Simulation summary

Compound  Symmetry  Case  experiment  Theory  Remark  Result
fluorite-type CoSi2  Fm-3m  point defect Ge_{i}  -  r2SCAN meta-GGA  -  Δμ_tot of the cell upon incorporation of a single Ge atom 0.00 μB
Pd4Au5  I4/mmm  (301) facet  -  PET-MAD, on structures that it relaxed and DFT didn't  on (301), next to Au and Pd  co-adsorption energy of neighbouring H2 fragments from a machine-learning interatomic potential at its own optimised geometries -0.94 eV
cubic BaSnO3  -  -  band gap = 3.1 eV (perovskite)  DD-r2SCANH with spin-orbit coupling  -  theoretical VBM–CBM gap 3.56 eV
GaTi8N4  I4/m  -  -  r2SCAN meta-GGA  -  total magnetic moment per atom 0.00 μ_B/atom
RhPd2Bi  Pmma  -  -  r2SCAN+rVV10  -  theoretical VBM–CBM gap 0.00 eV
Zr16BiAs15  Im-3m  -  -  r2SCAN meta-GGA  -  atomic volume 20.7 Å^3/atom
Fe5Co2  R-3m  (10-10) facet  -  r2SCAN meta-GGA  -  γ_surf 2.86 J m⁻²
CuBSeS  Cc  (010) facet  -  r2SCAN meta-GGA  -  ionization potential 5.35 eV
Ti3Si  P42/n  -  -  r2SCAN meta-GGA  -  bulk modulus B 133 GPa
AlTi2O5  Cmcm  -  -  r2SCAN+U  -  atomic volume 10.9 Å^3/atom
Ni31Ga  I4/mmm  -  -  r2SCAN meta-GGA  -  bulk modulus B 215 GPa
AgPt2Se3  P-3m1  -  -  r2SCAN+rVV10  -  atomic volume 20.3 Å^3/atom
TiNbIr2  P4/mmm  -  -  r2SCAN meta-GGA  -  atomic volume 15.4 Å^3/atom
hexagonal perovskite Ba3CaRu2O9  -  point defect Fe_{i}  -  r2SCAN meta-GGA  -  E_bind (single Fe interstitial) -1.54 eV; relaxation volume of one Fe interstitial 20.6 Å^3; Δμ_tot of the cell upon incorporation of a single Fe atom 4 μB
Zr14Te13  P-6m2  spin-unpolarized  -  r2SCAN meta-GGA  -  atomic volume 24.3 Å^3/atom
hexagonal Y2O2S  -  -  -  the study of doping limits (r2SCAN, against HSE06's band edges)  -  n-type dopability limit below the conduction-band minimum (CBM) -0.65 eV; Fermi-level limit for hole doping, measured upward from the top of the valence band 0.28 eV; lower of the two doping limits, each measured into the gap from its band edge -0.65 eV
Y2Sc2O  P4/mmm  (001) facet  -  r2SCAN meta-GGA  -  γ_surf 1.18 J m⁻²
CdAlAsSe  R3m  Na on Cd's site  -  the study of a defect (r2SCAN+rVV10, against HSE06's band edges, with one trapped carrier's self-interaction removed)  -  ΔHf of the defect at EF = E_VBM + Eg/2 in its most favorable growth limit 1.05 eV
Ba2WO5  Pnma  -  band gap = 3.9 eV (powder, UV-vis diffuse reflectance)  DD-RSH-CAM  -  theoretical band gap energy Eg from DD-RSH-CAM 5.47 eV
Tl2CdGeTe4  I-42m  -  -  DD-RSH-CAM  -  theoretical band gap energy Eg from DD-RSH-CAM 0.27 eV
Pd4Cu3  C2/m  (10-1) facet  -  r2SCAN meta-GGA  perhaps lowered by a distortion  γ_surf 1.60 J m⁻²
Zr7N8  P-1  interstitial Se  -  r2SCAN meta-GGA  -  relaxation volume of one Se interstitial 13.0 Å^3; Δμ_tot of the cell upon incorporation of a single Se atom 0.00 μB
AgBSe2  I-42d  point defect Be_{B}  -  a hydrogen-like model (on r2SCAN's band mass)  a hydrogen-like estimate  deepest defect transition level, from the nearer of the VBM and CBM 0.06 eV; energy of the defect's acceptor level (E_VBM = 0) 0.06 eV
Rb4LaSb3O8  P-3m1  spin-unpolarized  -  r2SCAN meta-GGA  -  density 4.78 g/cc; E_coh 4.32 eV atom⁻¹
HoB  Cmcm  -  -  r2SCAN+rVV10  -  formation enthalpy -0.49 eV atom⁻¹
Ca8In15SbO32  R-3m  no spin  -  r2SCANh  -  density 5.56 g/cc
Ba6Au3Sb  P21/m  -  -  r2SCAN meta-GGA  -  density 6.01 g/cc; decomposition energy ΔEd (compound minus competing phases) 41 meV/atom; E_coh 3.29 eV atom⁻¹; DOS at the Fermi level 0.59 per eV per atom
Sm3InS6  Pnnm  (100) facet  -  r2SCAN meta-GGA  -  γ_surf 0.75 J m⁻²
Sc2OsPb  Fm-3m  (110) facet  -  the study of adsorption in HSE06+D4 (starting from r2SCAN's structures)  -  HSE06-D4 Ead of O -2.644 eV
Cu3VO6  Cmc21  -  -  r2SCAN meta-GGA  -  frequency of the lowest-lying optic mode at the zone centre 52 cm^-1
La2InTe  Cmcm  -  -  r2SCAN+rVV10  -  density 6.48 g/cc; decomposition energy ΔEd (compound minus competing phases) 9 meV/atom; E_coh 4.65 eV atom⁻¹; DOS at the Fermi level 0.60 per eV per atom
Zr3N4  Pnma  -  band gap = 1.8 eV (optical absorption)  HSE06 hybrid DFT  -  theoretical VBM–CBM gap 1.97 eV